DFT results

* ordered SnS$_{0.5}$Te$_{1.5}$ [#164]: optPBE-vdW V/N 32 Å^3/atom
* Li$_{2}$NaSb [#225]: DFT (PBEsol) (remark: without LO-TO splitting) highest phonon wavenumber at q = 0 (without LO–TO splitting) 302 cm-1
* W$_{3}$Te [#223]: r2SCAN+SOC formation energy 0.9 eV atom⁻¹
* BaMgTe2 [Cmcm]: DFT (PBEsol) directional harmonic mean hole mass ⟨1/m$_{h}$*⟩⁻¹ 0.421 mₑ
* K$_{2}$ZrO$_{3}$ (potassium zirconate) [#65]: WC calculated E$_{g}$ 2.3 eV
* ZnFeMn$_{2}$ [#123]: MACE-MPA-0 (machine-learned potential) (remark: without LO-TO splitting) highest phonon wavenumber at q = 0 (without LO–TO splitting) 248 cm-1
* Ba$_{4}$SbCl$_{5}$ [#71]: DFT (PBEsol) polycrystalline shear modulus in the Voigt-Reuss-Hill approximation 11.88 GPa, isotropic Young's modulus in the Voigt–Reuss–Hill (VRH) scheme 31.04 GPa, VRH Poisson's ratio 0.306, aggregate compressional wave velocity V$_{P}$ 3.321 km/s, S-wave velocity of the polycrystalline material 1.756 km/s
* hexagonal close-packed ruthenium, +2% [1$\bar{1}$00] uniaxial strain: LDA (VWN)+SOC mean density of states in a window of roughly ±0.2 eV centred on E$_{F}$ 0.816 states/eV per atom, mean Fermi speed 6.384 10⁵ m/s
* SnCu$_{2}$Te$_{3}$ [#44], (010) biaxial strain, ε = +3%: r2SCAN+SOC V/N 30 Å^3/atom
* Cd$_{2}$BeS$_{2}$Se [#44]: r2SCAN meta-GGA formation energy -0.8 eV atom⁻¹
* CsIO$_{3}$ (cesium iodate) [#160]: SCAN+rVV10 V/N 20 Å^3/atom [measured: volume = 20.37 Å³/atom (296 K, diffraction)]
* AlWO$_{4}$ [#65], -1.5% [001] uniaxial strain: DFT (PBEsol) minimum optical phonon frequency ω$_{min}$ at the Γ point (imaginary modes negative) 146.6 cm-1